DFT results

Crystal & Space group & Case & Method & Remark & Result & experimental value \\
\hline
orthorhombic zirconium diselenide & Pbcn, No. 60 & - & DFT-PBE & - & volume per atom 26 Å3/atom & - \\
monoclinic Cd2HgZnSe4 & Cm, No. 8 & - & PET-OMat-S (machine-learned potential) & without LO-TO splitting & ω_max(Γ) 202 cm-1 & - \\
rhombohedral GeSi9 & R3m, No. 160 & - & DFT-PBE & - & E_form 0.0 eV per atom & - \\
monoclinic Mo5Ag & P2/m, No. 10 & - & EAM (force field) & - & volume per atom 16 Å3/atom & - \\
orthorhombic Au3Ag3Sn2 & Pmm2, No. 25 & - & DFT-PBEsol & - & N(E) within ~0.2 eV of EF 0.272 states/eV per atom & - \\
indium antimonide-I & - & ε_biax = +3% in the (001) plane & DFT-r2SCAN & - & E_strain 11.16 meV atom⁻¹; avg. in-plane stress (+ = tension) 1.656 GPa & - \\
α-germanium selenide & - & -1.5% [001] uniaxial strain & rev-vdW-DF2 & - & harmonic mean of the directional hole effective masses 0.318 m₀; E_strain 0.357 meV atom⁻¹; σ_uniaxial (tensile > 0) -0.267 GPa & - \\
orthorhombic Pd5Al3 & Pbam, No. 55 & ε_biax = -3% in the (010) plane & DFT-PBE & - & N(E) within ~0.4 eV of EF 0.283 states/eV per atom & - \\
IrCu & Pm-3m & - & RPBE & - & E_form 0.3 eV per atom & - \\
hexagonal Ti6GaAs & P-6m2, No. 187 & ε_biax = -1% in the (0001) plane & DFT-PBEsol & - & N(E) within ~0.2 eV of EF 0.899 states/eV per atom; E_strain 3.275 meV atom⁻¹; avg. in-plane stress (+ = tension) -2.667 GPa & - \\
monoclinic manganese iodide & C2/m, No. 12 & -0.8% [010] uniaxial strain & rev-vdW-DF2 & - & unit cell dimension a 7.129 Å; unit-cell edge length b 4.052 Å; unit cell dimension c 6.755 Å; mass per unit volume 5.255 g/cm^3; average nearest-neighbor distance 2.870 Å; d_min(Mn–first shell) 2.870 Å & unstrained MnI2 (hexagonal, P-3m1): density = 5.04 g/cm³ (298 K) \\
HfZr3O8 & C222 & - & MACE-MPA-0 (machine-learned potential) & - & Hill-averaged shear modulus GH 34.99 GPa; Hill-averaged Young's modulus 97.69 GPa; Poisson's ratio (Voigt–Reuss–Hill average) 0.396; aggregate compressional wave velocity VP 6.120 km/s; polycrystalline transverse sound velocity 2.541 km/s; Debye temperature from elastic wave velocities 348.5 K & - \\
tetragonal Mn2Al2PbSi & P4mm, No. 99 & ferromagnetic (110) planes stacked antiferromagnetically & DFT (LDA) & - & volume per atom 15 Å3/atom & - \\
Heusler VMn2Al & Fm-3m & - & MACE-MPA-0 (machine-learned potential) & - & volume per atom 12 Å3/atom & - \\
trigonal Co2CuIn & P3m1, No. 156 & cell parameters taken from Co2CuAl & DFT-PBE & - & average nearest-neighbor distance 2.438 Å; average In-site bond length (12 nearest neighbors) 2.648 Å & - \\
cubic BaPbSO6 & F-43m, No. 216 & - & DFT-PBE & - & E_form -1.1 eV per atom & - \\
CdSn3O4 & Pm-3m & - & PW91 & - & calculated energy gap 0.0 eV & - \\
NiO & - & sheet, +0.75% biaxial strain in its plane & DFT-PBEsol & - & total magnetic moment per atom 0.5 μ_B/atom & - \\
monoclinic YNb & Cm, No. 8 & - & DFT (LDA) & doubtful: it includes the strain energy of another functional's geometry & E_form 0.3 eV per atom & - \\
tetragonal KLaZr2O6 & I-42m, No. 121 & ε_biax = -1.2% in the (001) plane & DFT-r2SCAN & - & perpendicular strain ε⊥ along the (001) normal 0.830 % & - \\
tetragonal LiZnPTe4 & I-4, No. 82 & - & mBJ & doubtful & harmonic mean of the directional hole effective masses 0.587 m₀ & - \\
cubic Laves phase NbCo2 & - & under biaxial strain of +2% in the (001) plane, other dimensions fixed & PET-MAD-S 1.6 (machine-learned potential) & - & E_strain 14.66 meV atom⁻¹; avg. in-plane stress (+ = tension) 9.074 GPa & - \\
trigonal MgCu2SiO4 & P-3m1, No. 164 & - & DFT-PBE & - & volume per atom 11 Å3/atom & - \\
tetragonal InAgO & P4/mmm, No. 123 & - & DFT-PBEsol & - & E_form -0.3 eV per atom & - \\
monoclinic V3CuP4O16 & Pm, No. 6 & - & PBE+U & - & total magnetic moment per atom 0.2 μ_B/atom & - \\
tetragonal La2FeAlO6 & P4/mmm, No. 123 & - & LAK & - & total magnetic moment per atom 0.2 μ_B/atom & - \\
monoclinic Ga2GeSiO7 & Cm, No. 8 & - & DFT-PBE & - & B0 133 GPa & - \\
tetragonal RuCoPd2Si8 & P4mm, No. 99 & ε_biax = -1.5% in the (001) plane & DFT-PBEsol & - & volume per atom 15 Å3/atom & - \\
tetragonal Cs2AgYBr6 & I4/mmm, No. 139 & - & DFT-PBEsol & - & unit cell dimension a 7.845 Å; unit cell dimension c 11.09 Å; mass per unit volume 4.585 g/cm^3; average nearest-neighbor distance 2.993 Å & - \\
L12 LuAl3 & Pm-3m & - & PBE+D4 & doubtful & N(E) within ~0.2 eV of EF 0.342 states/eV per atom & - \\
zinc-blende GaN & F-43m & - & GW (G₀W₀@PBE) & - & calculated energy gap 2.4 eV & band gap = 3.3 eV (zincblende, 0 K, direct) \\
hexagonal PtZn & P6_3/mmc, No. 194 & - & DFT (LDA) & - & volume per atom 16 Å3/atom & PtZn (P4/mmm): volume = 14.40 Å³/atom (diffraction) \\